Simulation summary

When yttrium osmium germanide (YOs2Ge2) (space group I4/mmm) is calculated with PBEsol, the D(E) averaged from about 0.2 eV below to about 0.2 eV above E_F is 0.627 states/eV per atom, the G_VRH is 64.91 GPa, the VRH Young's modulus is 172.0 GPa, the single-crystal elastic constant C11 is 240.1 GPa, the single-crystal elastic constant C12 is 95.76 GPa and the single-crystal elastic constant C13 is 140.8 GPa.
When C10H4Cl4N2O2 (space group C2/c) (at 4.5 GPa) is calculated with r²SCAN+D3(BJ), the volume is 11 Å³/atom. When C10H4Cl4N2O2 (C2/c) at ambient pressure is measured, the volume is 13.57 Å³/atom (173 K, diffraction).
When Ga2TeSe2 (space group P1) ((001)-plane biaxial strain: +2.4%, cell clamped out of plane) is calculated with HSE06, the calculated VBM–CBM gap is 2.0 eV.
We ran MVS on Ga6PAs5 (space group C2) (+3% strain along the [100] axis, no transverse cell relaxation) and found that its directionally averaged hole effective mass (harmonic mean) is 0.215 m₀.
When intermetallic MnCoNiAu6 (space group Cm) is calculated with SevenNet-0 (machine-learned potential), the lowest Γ-point phonon frequency excluding acoustic modes (imaginary reported as negative) is 38.57 cm⁻¹.
We ran HSE06 on indium aluminum arsenide (InAl3As4) (space group Pc) and found that its calculated VBM–CBM gap is 2.0 eV.
When magnesium cadmium zinc selenide (MgCdZnSe3) (space group P6_3mc) (under 1.5 GPa pressure) is calculated with r²SCAN, the strong-absorption onset (α = 10 μm⁻¹) is 3.257 eV, the reflectance at 589 nm is 19.75 %, the index of refraction n for 589 nm light is 2.588, the optical extinction coefficient at a wavelength of 589 nm is 0.162, the index of refraction n for 193 nm light is 2.413 and the optical extinction coefficient at a wavelength of 193 nm is 1.626.
We ran HSE06 on As4N6O (space group Pnnm) (fixed P4N6O cell) and found that its calculated VBM–CBM gap is 3.7 eV.
We ran PBEsol on RbAuTeSe2 (space group C2/c) (remark: doubtful) and found that its ε_s is 16.
When barium lead manganese oxide (Ba2PbMnO6) (space group P-3m1) (moments aligned in the same direction) is calculated with LDA+U, the total magnetic moment per atom is 0.3 μ_B/atom.
When Ge2CdBr6 (space group P-31m) is calculated with r²SCAN+rVV10, the calculated minimum direct band gap is 2.793 eV.
When Ti5Rh3 (space group Im-3m) is calculated with vdW-DF, the D(E) averaged from about 0.2 eV below to about 0.2 eV above E_F is 1.153 states/eV per atom.
When carbon dioxide-III (space group Cmce) (under 2 GPa pressure) is calculated with HSE06+D3, the calculated minimum direct band gap is 9.145 eV and the directionally averaged hole effective mass (harmonic mean) is 2.410 m₀.
We ran SG4 on InAlPSb (space group P2_1/m) ((001)-plane biaxial strain: -1%) and found that its D(E) averaged from about 0.2 eV below to about 0.2 eV above E_F is 0.332 states/eV per atom.
We ran r²SCAN on PtTa2Te6 (space group C2/m) and found that its D(E) averaged from about 0.2 eV below to about 0.2 eV above E_F is 0.481 states/eV per atom.
When platinum palladium germanide (PtPd2Ge4) (space group R-3m) is calculated with r²SCAN, the mass density is 9.464 g cm⁻³, the mean nearest-neighbour distance is 2.547 Å, the a is 3.946 Å, the c lattice constant is 27.26 Å and the average distance from the Pd site to its 8 nearest neighbors is 2.625 Å.
We ran rev-vdW-DF2 on SnI3Br (space group Pmn2_1) and found that its ΔE_f is -0.7 eV per atom.
When C4H7BrINSe2 (space group Cc) is calculated with PBEsol (remark: doubtful), the directionally averaged hole effective mass (harmonic mean) is 3.211 m₀.
We ran PBEsol on a two-dimensional structure of BiSb3SeTe5 (uniaxial strain of +4% in the sheet plane, transverse to the shortest primitive vector) and found that its calculated VBM–CBM gap is 0.4 eV.
We ran HSE06 on HgZn3Se2Te2 (space group Pmm2) and found that its calculated minimum direct band gap is 1.258 eV.
When Cu5Ge (space group R32) is calculated with PBEsol, the ΔE_f is 0.0 eV per atom.
When Tl2BiSbO8 (space group Immm) is calculated with MACE-MPA-0 (machine-learned potential), the volume is 14 Å³/atom.
We ran PBEsol on yttrium orthosilicate (space group Pnma) and found that its effective mass of electrons is 0.51 m₀.
We ran HSE06 on MgMoN2 (space group R-3m) and found that its volume is 10 Å³/atom. Measurements on MgMoN2 (P63/mmc) find a volume of 9.68 Å³/atom (298 K, diffraction).